DFT results

PBE+D3(BJ) predicts that ordered Mg₀.₅Cd₀.₅SnO₂ (No. 6) (at 4 GPa) has a volume of 15.4 Å3/atom. PET-OMat-S (machine-learned potential) predicts that Ru₃PtRh₂ (No. 156) (-1% (0001) biaxial strain) has a volume of 14.0 Å3/atom. DFT-LDA predicts that WRu3O8 (Pmmm) has a volume of 10.4 Å3/atom. GGA-PBEsol predicts that Na₂Te (No. 194) has a volume of 27.2 Å3/atom. When Na2Te (Fm-3m) is measured, the volume is 32.60 Å³/atom (diffraction). r²SCAN gives In₂AlAs₃ (No. 119) a volume of 26.4 Å3/atom. GGA-PBEsol gives L10 NiCu a volume of 10.8 Å3/atom. GGA-PBE gives PbCdS₂ (No. 140) (at 6 GPa) a volume of 21.1 Å3/atom. DFT-LDA predicts that bulk Janus 3R-MoSSe has a volume of 18.2 Å3/atom. PET-OMAD-S (machine-learned potential) predicts that Ga₂AlAs₃ (No. 9) has a volume of 22.8 Å3/atom. GGA-PBEsol gives TaMo (Pm-3m) a volume of 16.3 Å3/atom. PET-OMat-S (machine-learned potential) gives WTa₂N₃ (No. 187) a volume of 10.8 Å3/atom. rev-vdW-DF2 predicts that NbWS4 (P-6m2) (-1.6% biaxial strain in the (0001) plane) has a volume of 18.1 Å3/atom. PBE+D4 predicts that defect chalcopyrite ZnIn₂Se₄ (+2% (001) biaxial strain) has a volume of 27.3 Å3/atom. Experiment gives unstrained ZnIn2Se4 (I-4) a volume of 26.60 Å³/atom (diffraction). PET-OMAD-S (machine-learned potential) gives GeSi₂ (No. 156) (-2.4% (112̄0) biaxial strain) a volume of 20.1 Å3/atom. AM05 predicts that ordered KBa₁.₅Sr₁.₅ (No. 160) has a volume of 55.7 Å3/atom. DFT-LDA predicts that SnPtS₂Se₂ (No. 6) (at 2 GPa) has a volume of 19.6 Å3/atom. GGA-PBEsol gives MoPb₂ (No. 181) (under uniaxial strain of -1.5% in the [11̄00] direction) a volume of 21.3 Å3/atom. GGA-PBE gives alpha-Pt₂Si (+1.6% (110) biaxial strain) a volume of 16.2 Å3/atom. When unstrained Pt2Si (I4/mmm) is measured, the volume is 15.49 Å³/atom (diffraction). SevenNet-l3i5 (machine-learned potential) predicts that ordered In₀.₈Al₀.₂As (No. 160) has a volume of 28.4 Å3/atom. GGA-PBEsol gives SrZrO3 (R3m) a volume of 14.2 Å3/atom. As measured, SrZrO3 (Pnma) has a volume of 13.79 Å³/atom (diffraction). GGA-PBE predicts that SrPbTi2O6 (I-42m) (+1% uniaxial strain along [001]) has a volume of 12.4 Å3/atom. DFT-LDA gives ordered TlSn₀.₅Ge₀.₅Cl₃ (No. 6) a volume of 26.4 Å3/atom. MACE-MPA-0 (machine-learned potential) predicts that Cs₂HgSe (No. 123) (P4/mmm atomic arrangement with 67% mixed pairs) has a volume of 41.8 Å3/atom. GGA-PBEsol predicts that HfTaGe₂Si₂ (No. 5) has a volume of 15.7 Å3/atom. GGA-PBEsol gives rock-salt YS (Fm-3m) a volume of 20.3 Å3/atom. When it is measured, the volume is 20.65 Å³/atom (diffraction). SevenNet-l3i5 (machine-learned potential) gives Co (No. 225) a volume of 10.9 Å3/atom. Measurements on it find a volume of 11.17 Å³/atom (diffraction). PET-OMat-S (machine-learned potential) gives InGa₃Al₂N₆ (No. 8) (+3% (010) biaxial strain) a volume of 12.5 Å3/atom. DFT-LDA predicts that cubic double perovskite Rb₂KBiF₆ has a volume of 20.1 Å3/atom. When it is measured, the volume is 20.56 Å³/atom (diffraction). DFT-LDA gives ordered GeTe₀.₅S₀.₅ (No. 123) a volume of 22.2 Å3/atom. r²SCAN predicts that Y2CoGa8 (P4/mmm) (-2% uniaxial strain along [001]) has a volume of 17.6 Å3/atom. GFN1-xTB (tight binding) predicts that Ga3AlO6 (R3) (+2% biaxial strain in the (0001) plane) has a volume of 10.6 Å3/atom. GGA-PBE gives GaAl₂AsSb₂ (No. 156) (+1% (112̄0) biaxial strain) a volume of 28.3 Å3/atom.